LiRuIn2 (Fm-3m): theory against experiment

Volume
- expt.: 16.69 Å³/atom (diffraction)
- calculated, SevenNet-0 (machine-learned potential): 17.48 Å³/atom
- calculated, DFT-PBEsol: 16.58 Å³/atom
- calculated, vdW-DF: 18.36 Å³/atom
- calculated, WC: 16.67 Å³/atom
- calculated, DFT (LDA): 16.02 Å³/atom
- calculated, DFT-r2SCAN: 16.88 Å³/atom
- calculated, MS2: 16.6 Å³/atom
- calculated, DFT-PBE: 17.34 Å³/atom
- calculated, DFT-HSE06: 16.75 Å³/atom
- calculated, PET-OMat-S (machine-learned potential): 17.37 Å³/atom
- calculated, MACE-MPA-0 (machine-learned potential): 17.16 Å³/atom
- calculated, r2SCAN+SOC: 16.87 Å³/atom
- calculated, PET-MAD-S 1.6 (machine-learned potential): 16.9 Å³/atom
- calculated, PBEsol+SOC: 16.61 Å³/atom

Lattice constant a
- expt.: 6.439 Å (diffraction)
- calculated, DFT-r2SCAN: 6.464 Å
- calculated, DFT-PBEsol: 6.426 Å
- calculated, DFT-PBE: 6.522 Å